DFT results

Measurements on KYS2 (R-3m) find an optical gap of 4.01 eV (at room temperature, from photoluminescence excitation spectra, on an Eu-doped single crystal). According to PW91, KYS2 (space group R-3m) (-1.5% isotropic strain within the (0001) plane) has a calculated band gap of 2.24 eV.
At the WC level, ordered Sn0.5Ge0.5 (space group F-43m) shows a volume of 28.6 Å³ per atom.
At the rev-vdW-DF2 level, Pb2SnS2Se (space group P-3m1) shows a bulk modulus of 51 GPa.
At the PBE level, ZrSnS4 (space group I-4) (remark: doubtful: it relaxed to a cell whose proportions differ from the given one's by over 8%) shows a hole mass (harmonic mean over directions) of 1.590 m_e.
According to PET-OMAD-S (machine-learned potential), rock-salt CsBr (space group Fm-3m) has a volume of 46.4 Å³ per atom.
According to MACE-MPA-0 (machine-learned potential), AlScIn2N4 (space group I-4m2) has a volume of 11.6 Å³ per atom.
At the LAK level, CsCl-type PdIn shows a volume of 18.8 Å³ per atom.
According to PET-OMat-S (machine-learned potential), AgCuSn2 (space group P-3m1) has a shear modulus (Hill average) of 17.42 GPa, a Young's modulus (Hill average) of 47.58 GPa, an elastic constant C11 of 79.66 GPa, an elastic constant C12 of 54.83 GPa, an elastic constant C13 of 43.70 GPa and an elastic constant C33 of 87.95 GPa.
At the r2SCAN level, Ga2AlAs3 (space group I-4m2) ([100] axis strained uniaxially by +1.5%) shows an electron effective mass of 0.08 electron masses.
According to rev-vdW-DF2, ordered GeS0.5Te0.5 (space group R3m) (-0.5% isotropic strain within the (0001) plane) has a calculated smallest direct gap of 0.605 eV.
When NbC (Fm-3m) is measured, the C44 is 150 GPa (rock salt, single crystal), the Poisson's ratio is 0.21 (fcc) and the Debye temperature is 790 K (calorimetric, T³ term of the low-temperature heat capacity). According to PBEsol, rock salt NbC has an elastic constant C44 of 179.6 GPa, a Poisson's ratio (Hill average) of 0.221, a longitudinal speed of sound in a polycrystal of 8.821 km/s, a transverse speed of sound in a polycrystal of 5.280 km/s and an elastic Debye temperature of 782.1 K.
According to PET-OMAD-S (machine-learned potential), Ag3Sn (space group Pm-3m) (remark: without LO-TO splitting) has a highest zone-center phonon of 161 cm⁻¹.